DFT results

SnZr3O8 [Pm-3m]; MACE-MPA-0 (machine-learned potential); mean atomic volume: 11.4 Å3/atom
Sn2GeSiO8 [I-4], +0.75% biaxial strain in the (100) plane; PET-OMat-S (machine-learned potential); mean atomic volume: 10.6 Å3/atom
L12-ordered CuAu3, +2% [001] uniaxial strain; DFT (r2SCAN); mean atomic volume: 16.2 Å3/atom [experiment: unstrained CuAu3 (Pm-3m): volume 15.58 Å³/atom (diffraction)]
InAl3N4 [P63mc], (0001) in-plane biaxial strain of +1%; PET-OMat-S (machine-learned potential); mean atomic volume: 12.0 Å3/atom
Mo3KS3 [P63/m]; DFT (LDA); mean atomic volume: 19.5 Å3/atom
Sn2GeTe3 [P-3m1], +2.4% [1-100] uniaxial strain; PET-OMAD-S (machine-learned potential); mean atomic volume: 29.3 Å3/atom
MnBiKO4 [Pna21]; PBE+U; mean atomic volume: 18.7 Å3/atom
FeB-type lanthanum monosilicide; DFT (PBEsol); mean atomic volume: 24.8 Å3/atom [experiment: volume 25.16 Å³/atom (diffraction)]
PdPtTi2Si2 [Pmn21], (100) in-plane biaxial strain of +1%; DFT (PBE); mean atomic volume: 15.1 Å3/atom
Zr4CN3 [Cmmm]; DFT (PBE); mean atomic volume: 12.5 Å3/atom
GaInSb2 [P3m1], at p = 6 GPa; PET-OMAD-S (machine-learned potential); mean atomic volume: 28.3 Å3/atom
MoTiN2 [P63/mmc]; DFT (PBEsol); mean atomic volume: 9.6 Å3/atom
AlScN2 [P-6m2]; rSCAN; mean atomic volume: 11.6 Å3/atom
Mg4TeSeS2 [Cm]; DFT (PBEsol); mean atomic volume: 25.8 Å3/atom
HfSiSe [P4/nmm]; r2SCAN+rVV10; mean atomic volume: 18.0 Å3/atom [experiment: volume 18.27 Å³/atom (diffraction)]
BiAl2ScO6 [R3]; SevenNet-0 (machine-learned potential); mean atomic volume: 10.6 Å3/atom
PtNiGeSi [Pm], +2% biaxial strain in the (100) plane; PET-OMat-S (machine-learned potential); mean atomic volume: 14.8 Å3/atom
SnPb4Se5 [R-3m]; GFN1-xTB (tight binding); mean atomic volume: 25.2 Å3/atom
Al4Ga3PAs6 [Cm]; PET-MAD-S 1.6 (machine-learned potential); mean atomic volume: 22.5 Å3/atom
SnGe4Pb [P3m1]; DFT (r2SCAN); mean atomic volume: 27.8 Å3/atom
Ba3WS6 [Fm-3m]; vdW-DF; mean atomic volume: 30.6 Å3/atom
half-Heusler BiNiSc, (001) in-plane biaxial strain of -2.4%; DFT (PBEsol); mean atomic volume: 18.9 Å3/atom
TiZrH2 [Pm], (001) in-plane biaxial strain of -0.75%; DFT (PBE); mean atomic volume: 11.5 Å3/atom
platinum silicide [Fm-3m]; MACE-MPA-0 (machine-learned potential); mean atomic volume: 16.0 Å3/atom [experiment: PtSi (Pnma): volume 14.79 Å³/atom (diffraction)]
In2PAs [P3m1], ordered P3m1 structure with 33% unlike-atom pairs; PET-MAD-S 1.6+D3(BJ) (machine-learned potential); mean atomic volume: 26.6 Å3/atom
WMo3S5Se3 [P3m1], (0001) in-plane biaxial strain of +0.8%; GFN1-xTB (tight binding) (remark: doubtful: it relaxed to a cell whose proportions differ from the given one's by over 8%); mean atomic volume: 18.4 Å3/atom
Tl3AsS3 [R3m], at 1.5 GPa; DFT (PBEsol); mean atomic volume: 24.4 Å3/atom [experiment: Tl3AsS3 (R3m) at ambient pressure: volume 26.41 Å³/atom (diffraction)]
Nb3TaP4 [P3m1]; DFT (PBE); mean atomic volume: 19.6 Å3/atom
zinc-blende ZnS [F-43m]; PET-OMAD-S (machine-learned potential); mean atomic volume: 19.2 Å3/atom [experiment: volume 19.78 Å³/atom (diffraction)]
PtRu3 [Pmm2], +0.8% [010] uniaxial strain; DFT (PBEsol); mean atomic volume: 13.8 Å3/atom
Li3Hg [I4/mmm]; vdW-DF-cx; mean atomic volume: 16.7 Å3/atom [experiment: Li3Hg (Fm-3m): volume 17.65 Å³/atom (diffraction)]
Sc3Al2N5 [C2/m]; DFT (PBEsol); mean atomic volume: 10.2 Å3/atom